{"compound": "LiScSe2", "space_group": "P4/mmm", "method": "DFT (r2SCAN)", "formation energy [eV atom⁻¹]": -1.71}
{"compound": "KMgN", "space_group": "#129", "method": "hybrid DFT (HSE06)", "formation energy [eV atom⁻¹]": -0.19}
{"compound": "Ti₂BS", "space_group": "#194", "method": "DFT (r2SCAN)", "formation energy [eV atom⁻¹]": -1.22}
{"compound": "BaGa", "space_group": "Cmcm", "method": "DFT (r2SCAN)", "formation energy [eV atom⁻¹]": -0.44}
{"compound": "Na2PdF6", "space_group": "P321", "method": "DFT (r2SCAN)", "formation energy [eV atom⁻¹]": -2.26}
{"compound": "Na₄ZrTe₄", "space_group": "#62", "method": "r2SCAN+rVV10", "formation energy [eV atom⁻¹]": -1.05}
{"compound": "PtSnSe", "space_group": "Pca21", "method": "r2SCAN+rVV10", "formation energy [eV atom⁻¹]": -0.65}
{"compound": "CaMg2Ag4", "space_group": "I4/mmm", "method": "DFT (r2SCAN)", "formation energy [eV atom⁻¹]": -0.23}
{"compound": "LiCu₅Be(BF₄)F₁₂", "space_group": "#1", "method": "r2SCAN+rVV10", "formation energy [eV atom⁻¹]": -2.36}
{"compound": "Mg₂BeCl₆", "space_group": "#5", "method": "r2SCAN+rVV10", "formation energy [eV atom⁻¹]": -2.00}
{"compound": "SnI₂Cl₆", "space_group": "#8", "method": "rev-vdW-DF2", "formation energy [eV atom⁻¹]": -0.66}
{"compound": "Li₃Sr₃H₇F₂", "space_group": "#123", "method": "DFT (r2SCAN)", "formation energy [eV atom⁻¹]": -1.30}
{"compound": "Cs₂NiSe₄", "space_group": "#12", "method": "r2SCAN+rVV10", "formation energy [eV atom⁻¹]": -0.83}
{"compound": "chalcopyrite MgSnAs₂", "space_group": "#122", "method": "DFT (r2SCAN)", "formation energy [eV atom⁻¹]": -0.41}
{"compound": "HgICl", "space_group": "#26", "method": "r2SCAN+rVV10", "formation energy [eV atom⁻¹]": -0.55}
{"compound": "CaScO₂", "space_group": "#166", "method": "DFT (r2SCAN)", "formation energy [eV atom⁻¹]": -3.14}
{"compound": "Tl₅Sn₃", "space_group": "#63", "method": "DFT (r2SCAN)", "formation energy [eV atom⁻¹]": 0.09}
{"compound": "Tl4CuSe3", "space_group": "R3m", "method": "DFT-PBEsol", "formation energy [eV atom⁻¹]": -0.22}
{"compound": "Mg₁₅H₂₂F₈", "space_group": "#12", "method": "hybrid DFT (HSE06)", "formation energy [eV atom⁻¹]": -1.10}
{"compound": "V2AlC MAX phase", "space_group": "P63/mmc", "method": "DFT (r2SCAN)", "formation energy [eV atom⁻¹]": -0.59, "lab value": "formation enthalpy = -188 kJ/mol (give or take 0.037, at 298 K, from a reaction's equilibrium temperature)"}
{"compound": "LiHgS", "space_group": "#139", "method": "vdW-DF-cx", "formation energy [eV atom⁻¹]": -0.63}
{"compound": "Th2SbTe", "space_group": "Fm-3m", "method": "r2SCAN+rVV10", "formation energy [eV atom⁻¹]": -1.14}
{"compound": "KNaZnO2", "space_group": "C2/m", "method": "DFT (r2SCAN)", "formation energy [eV atom⁻¹]": -1.50}
{"compound": "Ca₃C₃Cl₂", "space_group": "#63", "method": "DFT (r2SCAN)", "formation energy [eV atom⁻¹]": -1.25}
{"compound": "K₂Na₂ZnSb₂", "space_group": "#166", "method": "r2SCAN+rVV10", "formation energy [eV atom⁻¹]": -0.47}
{"compound": "Ba3Pd2ZnP3", "space_group": "P-62m", "method": "DFT (r2SCAN)", "formation energy [eV atom⁻¹]": -1.06}
{"compound": "Tc₃As₇", "space_group": "#63", "method": "DFT (r2SCAN)", "formation energy [eV atom⁻¹]": -0.01}
{"compound": "RaGaBO4", "space_group": "I-4", "method": "DFT (r2SCAN)", "formation energy [eV atom⁻¹]": -2.56}
{"compound": "sodium aluminate", "space_group": "#227", "method": "DFT (r2SCAN)", "formation energy [eV atom⁻¹]": -2.49, "lab value": "NaAlO2 (Pna21): formation enthalpy = -1135.1 kJ/mol (298 K)"}
{"compound": "wurtzite-derived cadmium germanium nitride", "method": "DFT (r2SCAN)", "formation energy [eV atom⁻¹]": -0.10}
{"compound": "Ra₃Pd₂AgCd₃", "space_group": "#189", "method": "DFT (r2SCAN)", "formation energy [eV atom⁻¹]": -0.35}
{"compound": "Ca₂NiHg", "space_group": "#63", "method": "DFT (r2SCAN)", "formation energy [eV atom⁻¹]": -0.29}